First-principles data

formula  symmetry  case  observed  theory  result
orthorhombic O4 Y2 Zn1  Cmcm  -  -  HSE  theoretical smallest direct gap 4.431 eV
trigonal Ca3 S2 Se1  P-3m1  -3.6% biaxial strain in the (10-10) plane  -  GGA-PBEsol  theoretical smallest direct gap 2.446 eV
Ga5N2PAs2  Cm  -  -  r²SCAN+SOC  theoretical smallest direct gap 0.367 eV
half-Heusler ZrPtSn  -  +3% uniaxial strain along [001], other dimensions held  -  GGA-PBEsol  theoretical smallest direct gap 1.513 eV
α-calcium fluoride  -  -  smallest direct gap = 12.1 eV (far-UV reflectance)  sX-LDA  theoretical smallest direct gap 9.630 eV
rhombohedral Bi1 Lu1 O3  R-3  at 2 GPa  -  SCAN  theoretical smallest direct gap 2.808 eV
hexagonal Cs1 Lu1 S2  P63/mmc  -  -  DFT-LDA  theoretical smallest direct gap 2.539 eV
KAgC2  P4/mmm  -  -  HSE  theoretical smallest direct gap 3.659 eV
W3S5Se  P3m1  -  -  GW (G0W0@HSE06)  theoretical smallest direct gap 1.928 eV
Mg2Pb3S3Se2  R-3m  -1% biaxial strain in the (10-10) plane  -  HSE  theoretical smallest direct gap 1.322 eV; energy relative to the unstrained cell 1.568 meV/atom; mean in-plane stress, positive in tension -1.056 GPa
monoclinic tungsten trifluoride  C2/m  +0.8% biaxial strain in the (001) plane  -  r²SCAN  theoretical smallest direct gap 0.672 eV
tetragonal magnesium sulfate  I-4  +1% uniaxial strain along [001]  -  mBJ  theoretical smallest direct gap 10.30 eV